First-principles data

Q: What does PBEsol give for ZnMgGe2O6 in C2/c?
A: The ΔHf is -1.91 eV per atom.

Task: estimate the HSE06 result for CaPd2AsP3 in Imm2 (-1.2% biaxial strain in the (001) plane).
Answer: volume per atom 19.4 Å³ per atom

Q: What does HSE06 give for GaRh2BaAs in I4mm (biaxially strained by +0.5% in the (100) plane)?
A: The theoretical band-gap energy is 0.00 eV.

Task: estimate the LDA result for Sr2Ba4Te3S3 in Cm (remark: doubtful).
Answer: electron effective mass 0.42 mₑ

Task: estimate the PBEsol result for Al2B3N5 in Imm2 (remark: without LO-TO splitting).
Answer: highest phonon wavenumber at q = 0 (without LO–TO splitting) 1039 1/cm

Task: estimate the PBEsol result for TiCaN2 in R-3m (remark: without LO-TO splitting).
Answer: highest phonon wavenumber at q = 0 (without LO–TO splitting) 645 1/cm

Task: estimate the PBEsol result for RuCu2 in Immm.
Answer: theoretical density 10.37 g/cc, mean nearest-neighbour (NN) spacing 2.475 angstrom, unit-cell edge length a 2.475 angstrom, unit-cell parameter b 3.725 angstrom, c-axis lattice parameter 7.928 angstrom and average distance from the Ru site to its 12 nearest neighbors 2.588 angstrom

Q: What does PBEsol give for ordered Cd0.25Zn0.75O in P-4m2 (uniaxial [001] strain of +0.5%)?
A: The strain energy is 0.049 meV atom⁻¹ and the σ (uniaxial, tension positive) is 0.247 GPa.

Q: What does CAM-B3LYP give for LaAlTa2O8 in Imm2?
A: The theoretical minimum direct band gap is 7.856 eV.

Q: What does r²SCAN give for Zn5CdO6 in P31m (cell parameters taken from MgZn5O6)?
A: The mean nearest-neighbour (NN) spacing is 1.949 angstrom and the average distance from the Cd site to its 4 nearest neighbors is 2.156 angstrom.

Task: estimate the PBEsol result for Ca2SeTe in P-6m2.
Answer: εs 9.3

Q: What does r²SCAN give for SnAg2BaTe4 in I222?
A: The ΔHf is -0.66 eV per atom.

Task: estimate the PET-MAD-S 1.6 (machine-learned potential) result for SrP in P-6m2.
Answer: volume per atom 28.5 Å³ per atom
As measured, SrP (P-62m) has a volume of 28.14 Å³/atom (diffraction).

Q: What does BEEF-vdW give for GaZn6Y2 in P-3m1 (remark: doubtful: it includes the strain energy of another functional's geometry)?
A: The ΔHf is -0.31 eV per atom.

Task: estimate the LDA result for Na2Li2SeTe in P4mm (remark: without LO-TO splitting).
Answer: highest phonon wavenumber at q = 0 (without LO–TO splitting) 373 1/cm

Task: estimate the PBEsol result for In5GaAs4Sb2 in C222.
Answer: volume per atom 29.2 Å³ per atom